PET-OMAD-S (machine-learned potential) run on tetragonal Ag2InGaS4 in I-4, tetragonal finished: V/N = 22.4 Å3/atom
PBE+U run on cubic lead titanate finished: V/N = 12.5 Å3/atom [experimental value: PbTiO3 (P4mm): volume 12.62 Å³/atom (298 K, diffraction)]
DFT (LDA) run on rhombohedral PbZnSTe in R3m, rhombohedral finished: V/N = 28.4 Å3/atom
MACE-MPA-0 (machine-learned potential) run on rhombohedral bismuth ferrite in R3m, rhombohedral, at 12 gigapascals finished: V/N = 12.1 Å3/atom [experimental value: BiFeO3 (R3c) at ambient pressure: volume 12.36 Å³/atom (296 K, diffraction)]
PET-MAD-S 1.6 (machine-learned potential) run on In2Ga3PSb4 in R3m, -2% biaxial strain in the (10-10) plane finished: V/N = 28.8 Å3/atom
MACE-MPA-0 (machine-learned potential) run on monoclinic HfZrTi2O8 in Cm, monoclinic finished: V/N = 13.3 Å3/atom
PET-MAD-S 1.6 (machine-learned potential) run on t-zirconia finished: V/N = 11.3 Å3/atom [experimental value: volume 11.16 Å³/atom (diffraction)]
EAM (force field) run on rhombohedral Ni3Fe in R-3m, rhombohedral, (0001) plane strained biaxially by -1.5% finished: V/N = 10.5 Å3/atom [experimental value: unstrained Ni3Fe (Pm-3m): volume 11.14 Å³/atom (diffraction)]
DFT-PBEsol run on orthorhombic tritungsten carbide in Pnma, orthorhombic finished: V/N = 12.9 Å3/atom
DFT-PBE run on rhombohedral AgAuCd2Bi2 in R3m, rhombohedral, (0001) plane strained biaxially by -1% finished: V/N = 26.3 Å3/atom
SevenNet-l3i5 (machine-learned potential) run on tetragonal BaSc2ZrO6 in I-42m, tetragonal finished: V/N = 13.3 Å3/atom
DFT-PBEsol run on cubic BaPbTi2O6 in Fm-3m, cubic finished: V/N = 12.3 Å3/atom